Formula & Symmetry & System & Functional & Remark & Top optical phonon [cm⁻¹] & measured \\
\hline
ordered Ga0.75Al0.25Sb & P3m1 & - & PET-OMAD-S (machine-learned potential) & without LO-TO splitting & 313 & - \\
BiScO2Te & I4mm & under biaxial strain of -3% in the (110) plane & PET-OMAD-S (machine-learned potential) & without LO-TO splitting & 511 & - \\
hexagonal diamond Si & P63/mmc & +1.5% biaxial strain in the (0001) plane & EDIP (force field) & without LO-TO splitting & 625 & unstrained Si (4-layer polytype, P63/mmc): highest zone-centre phonon 516 cm⁻¹ (powder, Raman at room temperature) \\
δ-titanium nitride & - & - & PBEsol & without LO-TO splitting & 541 & - \\